* ZrSn₃Si₄S₂O₁₄ (space group #6): r2SCAN ΔH_f -2.25 eV per atom
* CuZnS₂ (space group #156): PBE+D4 D(E) averaged from about 0.2 eV below to about 0.2 eV above E_F 0.469 states/eV per atom, Fermi velocity averaged over the Fermi surface 3.936 10⁵ m/s
* MnP-type PtSi: PBEsol cell volume per atom 14.9 Å^3/atom; vs experiment: volume 14.95 Å³/atom (diffraction)
* HgTe, (110) film, about 12 Å thick: PBEsol E_vac − E_VBM 4.83 eV
* In₃GaN₄ (space group #215): PBE+D3 E_mix (ref. InN and GaN, both F4̄3m) 33.06 meV/atom
* Na4Sb4Se7S (space group R3m): r²SCAN+D3(BJ) m_e* 0.20 m_0
* SnSiO₄ (space group #14): PBEsol harmonic mean of the directional hole effective masses 1.411 m_0, Γ-point frequency of the computational cell's topmost phonon branch 819.2 cm^-1
* WSSe (space group Cm), sheet, 1 layer: PBE+D3(BJ) electron affinity 3.62 eV
* ScNbGa₂(110) surface (space group #123), 8.2 Å thick film: MACE-MPA-0 (machine-learned potential) γ_surf 1.27 J/m^2
* B2SbAs (space group R3m): r2SCAN cell volume per atom 15.9 Å^3/atom
* 2H-SnS2 (space group P-3m1), sheet, 1 layer: PBE+D3(BJ) energy of cleavage 0.32 J/m^2
* α-quartz GeO₂(0001) surface (space group #154), 9.6 Å thick film: optB86b-vdW (remark: doubtful: it includes the strain energy of another functional's geometry) γ_surf 0.77 J/m^2
* CsCl-type AgSc(110) surface, 7.2 Å thick film: PBEsol average nearest-neighbour interatomic distance 2.857 angstrom, film thickness t from the outermost nuclear positions 4.758 angstrom, minimum distance between any two atoms 2.794 angstrom
* NbSSe (space group P-3m1), sheet, 2 layers: PBE+D3(BJ) energy of cleavage 0.55 J/m^2
* η-AuSn₄ (space group #68): PBEsol lattice constant a 6.488 angstrom, cell length b 11.77 angstrom, c-axis lattice parameter 6.520 angstrom, ρ_calc 8.961 g/cm3, average nearest-neighbour interatomic distance 2.861 angstrom, minimum distance between any two atoms 2.861 angstrom; vs experiment: a = 6.547, b = 11.757, c = 6.496 Å (X-ray diffraction, on the paper's own axes); AuSn4 (η, PtSn4 type, Aea2): density 9.2 g/cm³
* Ga₂Al₄PAs₅ (space group #156), neutral V_As center (site 2 of 5), supercell of 36 atoms: r2SCAN (remark: doubtful: the moment doesn't fit the electron count, so bands are partly filled on this k-mesh) total spin moment per cell 0.864 μ_B, largest atomic spin magnetic moment 0.085 μ_B